Rb3TlCl4 in P4/mmm / r²SCAN / electronic permittivity: 3.08
SrOsPH in P4/nmm / r2SCAN+rVV10 / formation energy: -0.77 eV per atom
GeSe2 in Pna2_1 / r2SCAN+D4 / density: 4.72 g/cm³ / energy above competing phases: 25 meV/atom [experimental value: GeSe2 (amorphous): density 4.22 g/cm³]
CePdZnIn in F-43m / GGA-PBE / density: 8.54 g/cm³ / energy above competing phases: 60 meV/atom / cohesive energy: 3.40 eV/atom / states at Fermi level: 1.37 per eV per atom
CaBeI4 in I41/a / r2SCAN+rVV10 / volume: 33.3 Å³ per atom
goethite (FeO(OH)) in Pnma / r2SCAN+U / largest atomic moment: 3.92 μB / magnetisation: 0.00 T / lead of parallel spins over the best other order: -160 meV per magnetic atom [experimental value: ordered moment 3.64 μB (for Fe, at 65 K, by neutron diffraction, on a powder), saturation magnetisation 0.0025 T (goethite, weak moment from uncompensated spins at vacancies)]
TeCl in C2/m / r2SCAN+D4 / volume: 30.0 Å³ per atom
LuTe in P63/mmc / r2SCAN+rVV10 / density: 9.26 g/cm³ / energy above competing phases: 9 meV/atom / cohesive energy: 4.86 eV/atom / states at Fermi level: 0.63 per eV per atom